NaMnF3 (space group Pnma)
functional: PBE
maximum on-site magnetic moment: 4.15 μ_B
volume magnetization μ0M: 0.00 T
energetic preference for ferromagnetism over the lowest-lying alternative ordering: -56 meV per magnetic atom

Rb3NiCl5 (space group P63/mcm)
functional: r2SCAN+U
remark: the magnetic order is undecided
maximum on-site magnetic moment: 1.70 μ_B
volume magnetization μ0M: 0.09 T
energetic preference for ferromagnetism over the lowest-lying alternative ordering: 0.0 meV per magnetic atom

NaFe₂Pt₃ (space group P6/mmm)
functional: r2SCAN
maximum on-site magnetic moment: 3.36 μ_B
volume magnetization μ0M: 0.84 T
abs(P(EF)): 59 %
energetic preference for ferromagnetism over the lowest-lying alternative ordering: 17 meV per magnetic atom

V2WO6 (space group P42/mnm)
functional: r2SCAN+U
maximum on-site magnetic moment: 1.51 μ_B
volume magnetization μ0M: 0.00 T
energetic preference for ferromagnetism over the lowest-lying alternative ordering: -20 meV per magnetic atom
lab value: ordered moment 0.9 μB (for V, neutron powder diffraction)

CuCoMnF₆ (space group C2)
functional: r2SCAN+U
maximum on-site magnetic moment: 4.17 μ_B
volume magnetization μ0M: 0.77 T
energetic preference for ferromagnetism over the lowest-lying alternative ordering: -48 meV per magnetic atom

BeNiMnO₄ (space group Pnma)
functional: r2SCAN+U
maximum on-site magnetic moment: 2.63 μ_B
volume magnetization μ0M: 0.19 T
energetic preference for ferromagnetism over the lowest-lying alternative ordering: -45 meV per magnetic atom

CoThI₅Br (space group P2₁)
functional: r2SCAN+U
maximum on-site magnetic moment: 2.59 μ_B
volume magnetization μ0M: 0.00 T
energetic preference for ferromagnetism over the lowest-lying alternative ordering: -1 meV per magnetic atom

Li₄Cr₂H₁₃ (space group C2/m)
functional: r2SCAN
maximum on-site magnetic moment: 1.16 μ_B
volume magnetization μ0M: 0.00 T
energetic preference for ferromagnetism over the lowest-lying alternative ordering: -11 meV per magnetic atom

Pb2CrTiO6 (space group I4mm)
functional: r2SCAN
maximum on-site magnetic moment: 1.51 μ_B
volume magnetization μ0M: 0.00 T
energetic preference for ferromagnetism over the lowest-lying alternative ordering: -2 meV per magnetic atom

Mn₁₀Ir₁₆P₃ (space group Cmmm)
functional: r2SCAN
remark: the magnetic order is undecided
maximum on-site magnetic moment: 3.56 μ_B
volume magnetization μ0M: 0.00 T
abs(P(EF)): 0.0 %
energetic preference for ferromagnetism over the lowest-lying alternative ordering: -219 meV per magnetic atom

RaOs₂O₆ (space group P3̄1m)
functional: r2SCAN
remark: the magnetic order is undecided
maximum on-site magnetic moment: 1.16 μ_B
volume magnetization μ0M: 0.00 T

Ca2CoO4 (space group Pnma)
functional: r2SCAN+U
maximum on-site magnetic moment: 2.99 μ_B
volume magnetization μ0M: 0.00 T
energetic preference for ferromagnetism over the lowest-lying alternative ordering: -9 meV per magnetic atom

Co2VO4 (space group I41/amd)
functional: r2SCAN+U+rVV10
maximum on-site magnetic moment: 2.58 μ_B
volume magnetization μ0M: 0.80 T
energetic preference for ferromagnetism over the lowest-lying alternative ordering: -23 meV per magnetic atom
lab value: Co2VO4 (spinel, Fd-3m): saturation moment per atom 0.03 μB (4.2 K)

KFePdF₆ (space group Pnma)
functional: r2SCAN+U
maximum on-site magnetic moment: 4.01 μ_B
volume magnetization μ0M: 0.00 T
energetic preference for ferromagnetism over the lowest-lying alternative ordering: -101 meV per magnetic atom

K₂MnIrO₆ (space group Fm3̄m)
functional: r2SCAN
maximum on-site magnetic moment: 2.51 μ_B
volume magnetization μ0M: 0.05 T
abs(P(EF)): 53 %
energetic preference for ferromagnetism over the lowest-lying alternative ordering: 19 meV per magnetic atom

Ni5F12 (space group Cmmm)
functional: r2SCAN+U
remark: the magnetic order is undecided
maximum on-site magnetic moment: 1.74 μ_B
volume magnetization μ0M: 0.25 T
energetic preference for ferromagnetism over the lowest-lying alternative ordering: -7 meV per magnetic atom

Mn₂RhGe₂ (space group Pmma)
functional: r2SCAN
remark: the magnetic order is undecided
maximum on-site magnetic moment: 3.77 μ_B
volume magnetization μ0M: 0.00 T
abs(P(EF)): 0.0 %
energetic preference for ferromagnetism over the lowest-lying alternative ordering: -3 meV per magnetic atom

LuRu₃Si₂ (space group P6/mmm)
functional: r2SCAN
maximum on-site magnetic moment: 0.33 μ_B
volume magnetization μ0M: 0.12 T
abs(P(EF)): 20 %
energetic preference for ferromagnetism over the lowest-lying alternative ordering: 3 meV per magnetic atom

CeAcF6 (space group P21/m)
functional: PBEsol
remark: the magnetic order is undecided
maximum on-site magnetic moment: 0.94 μ_B
volume magnetization μ0M: 0.10 T
energetic preference for ferromagnetism over the lowest-lying alternative ordering: 0.0 meV per magnetic atom

BaMn₂SbO₆ (space group P1)
functional: r2SCAN
maximum on-site magnetic moment: 4.19 μ_B
volume magnetization μ0M: 0.09 T
energetic preference for ferromagnetism over the lowest-lying alternative ordering: -12 meV per magnetic atom

RbIrF₇ (space group P312)
functional: r2SCAN
maximum on-site magnetic moment: 1.10 μ_B
volume magnetization μ0M: 0.00 T
abs(P(EF)): 0.0 %
energetic preference for ferromagnetism over the lowest-lying alternative ordering: -3 meV per magnetic atom

V2AsCl (space group R-3m)
functional: r2SCAN
maximum on-site magnetic moment: 2.46 μ_B
volume magnetization μ0M: 0.00 T
energetic preference for ferromagnetism over the lowest-lying alternative ordering: -255 meV per magnetic atom

CdMn2S4 (space group I41/amd)
functional: r2SCAN+rVV10
maximum on-site magnetic moment: 3.62 μ_B
volume magnetization μ0M: 0.00 T
energetic preference for ferromagnetism over the lowest-lying alternative ordering: -39.4 meV per magnetic atom

SrLa₄As₂Te (space group I4/mcm)
functional: PBE
maximum on-site magnetic moment: 0.11 μ_B
volume magnetization μ0M: 0.06 T
abs(P(EF)): 2 %
energetic preference for ferromagnetism over the lowest-lying alternative ordering: 0.8 meV per magnetic atom

KRuF4 (space group P21/c)
functional: r2SCAN
remark: the magnetic order is undecided
maximum on-site magnetic moment: 0.63 μ_B
volume magnetization μ0M: 0.13 T
energetic preference for ferromagnetism over the lowest-lying alternative ordering: 0.0 meV per magnetic atom

Ti3Fe4Co8 (space group Pm-3m)
functional: r2SCAN
maximum on-site magnetic moment: 3.02 μ_B
volume magnetization μ0M: 1.24 T
abs(P(EF)): 64 %
energetic preference for ferromagnetism over the lowest-lying alternative ordering: 134 meV per magnetic atom

Mg₃Ni₃MnO₈ (space group R3̄m)
functional: r2SCAN+U
maximum on-site magnetic moment: 2.66 μ_B
volume magnetization μ0M: 0.24 T
energetic preference for ferromagnetism over the lowest-lying alternative ordering: -10 meV per magnetic atom

LuCo2 (space group I41/amd)
functional: r2SCAN
maximum on-site magnetic moment: 1.54 μ_B
volume magnetization μ0M: 0.60 T
abs(P(EF)): 66 %
energetic preference for ferromagnetism over the lowest-lying alternative ordering: 62 meV per magnetic atom

Cr2F5 (space group Cmmm)
functional: r2SCAN+U
maximum on-site magnetic moment: 2.89 μ_B
volume magnetization μ0M: 0.00 T
energetic preference for ferromagnetism over the lowest-lying alternative ordering: -86 meV per magnetic atom
lab value: Cr2F5 (C2/c): ordered moment 3.59 μB (for Cr, 2 K, neutron powder diffraction)

RaBaFeWO₆ (space group I4̄m2)
functional: r2SCAN+U
maximum on-site magnetic moment: 3.46 μ_B
volume magnetization μ0M: 0.00 T
energetic preference for ferromagnetism over the lowest-lying alternative ordering: -4 meV per magnetic atom

Mn₂CuZn (space group Fm3̄m)
functional: r2SCAN
maximum on-site magnetic moment: 3.85 μ_B
volume magnetization μ0M: 0.00 T
abs(P(EF)): 0.0 %
energetic preference for ferromagnetism over the lowest-lying alternative ordering: -23 meV per magnetic atom

CeFeGe₃ (space group I4mm)
functional: r2SCAN
maximum on-site magnetic moment: 1.44 μ_B
volume magnetization μ0M: 0.01 T
abs(P(EF)): 34 %